| formula | symmetry | case | functional | average volume per atom [Å3/atom] | experiment |
|---|---|---|---|---|---|
| TiHf2NbS8 | Cmm2 | - | r2SCAN | 21.3 | - |
| ScSi$_2$NbO$_8$ | #119 | +2.4% (001) biaxial strain | MACE-MPA-0 (machine-learned potential) | 11.2 | - |
| YScAlN3 | P3m1 | -0.8% uniaxial strain along [1-100] | PET-OMat-S+D3(BJ) (machine-learned potential) | 11.2 | - |
| ZrHf$_2$Si$_2$Ge | #65 | at p = 15 GPa | r2SCAN | 16.2 | - |
| TiTaCo$_6$ | #123 | - | LDA | 11.0 | - |
| ThPd$_2$Si$_2$ | #139 | - | AM05 | 17.4 | - |
| HfWN$_2$ | #187 | - | PBE | 11.0 | - |
| AsPN$_2$Cl$_4$ | #8 | - | PBE+D3(BJ) | 23.8 | - |
| PbCd$_2$S$_3$ | #9 | P1-type ordering | MACE-MPA-0 (machine-learned potential) | 28.9 | - |
| Hf2ZrTiO8 | Pm | -3.6% uniaxial strain along [001] | PET-OMAD-S+D3(BJ) (machine-learned potential) | 10.7 | - |
| Li$_2$TaNbO$_6$ | #15 | - | MACE-MPA-0 (machine-learned potential) | 12.6 | - |
| orthorhombic perovskite barium metatitanate | - | at p = 4 GPa | PW91 | 12.9 | BaTiO3 (Amm2) at ambient pressure: volume 12.87 Å³/atom (diffraction) |
| HfMn$_2$Ru$_9$ | #160 | - | PBE | 14.0 | - |
| Al3P2As | C222 | +2.4% biaxial strain in the (001) plane | PBE+D3 | 21.9 | - |
| CuLi$_2$Sn | #225 | - | LDA | 14.4 | CuLi2Sn (F-43m): volume 15.49 Å³/atom (diffraction) |
| Li$_2$NiW$_2$O$_8$ | #2 | +1% (010) biaxial strain | PET-OMat-S (machine-learned potential) | 11.0 | unstrained Li2NiW2O8 (P-1): volume 10.34 Å³/atom (diffraction) |